Computed values

According to HSE, Ca2In [P-62m] has a bulk modulus of 29 GPa. According to rMS-RPBEl, PuPt2 [Fd-3m] has an average volume per atom of 18.3 A^3/atom. In the lab, it shows a volume of 18.53 Å³/atom (diffraction). According to optB86b-vdW+U, C4H12CuN2O4 [P21/c] (at 2 GPa) (remark: doubtful) has a mh* (harmonic average over directions) of 4.246 m₀. According to PET-OMat-S (machine-learned potential), Cd4SnSe5 [I4/mmm] (+0.75% uniaxial strain along [110]) has an average volume per atom of 24.6 A^3/atom. At the SevenNet-0 (machine-learned potential) level, ordered GaP0.25As0.25Sb0.5 [Amm2] shows a θD^el of 215.0 K. According to PET-OMat-S (machine-learned potential), TiTa5Ge3 [R3] (+0.8% biaxial strain in the (0001) plane) has an average volume per atom of 18.3 A^3/atom. At the GAM level, Mn4Ni5 [I4/mmm] (+3% biaxial strain in the (001) plane) (remark: not the ground state) shows a net magnetic moment μ of 1.90 μB/atom. At the PET-OMat-S (machine-learned potential) level, RbIrS2 [P63/mmc] shows a Voigt–Reuss–Hill shear modulus of 35.51 GPa, a VRH Young's modulus of 89.87 GPa, a C11 of 143.9 GPa, a C12 of 49.22 GPa, a C13 of 36.58 GPa and a C33 of 75.45 GPa. According to vdW-DF-cx, NbWSe2Te2 [P3m1] (+1% biaxial strain in the (0001) plane, other dimensions held) (remark: doubtful: the average over energy may be far from the value at the Fermi level itself, and can even change the other way) has an average DOS within approximately ±0.4 eV of the Fermi level of 0.459 states/eV per atom. At the EAM (force field) level, Co2PtCu4 [Imm2] shows a Voigt–Reuss–Hill shear modulus of 52.31 GPa, a VRH Young's modulus of 139.8 GPa, a Poisson's ratio (Voigt–Reuss–Hill average) of 0.337, a polycrystalline longitudinal sound velocity of 4.320 km/s, a polycrystalline shear wave velocity of 2.144 km/s and a θD^el of 314.5 K. According to OFR2, CaSn2S3 [P-3m1] has an effective mass of electrons of 0.22 m₀. According to evGW0@PBEsol, MoS2 [P-6m2] (at 2 GPa) has a strong-absorption edge at α = 10 × 10⁴ cm⁻¹ of 2.445 eV, a power reflection coefficient at 589 nm of 36.21 %, a n(589 nm) of 4.022, an extinction coefficient at 589 nm of 0.006, a n(193 nm) of 2.475 and an extinction coefficient at 193 nm of 2.754. In the lab, MoS2 (hexagonal, P63/mmc) at ambient pressure shows a refractive index of 4.7 (at 589 nm, single value for anisotropic crystal).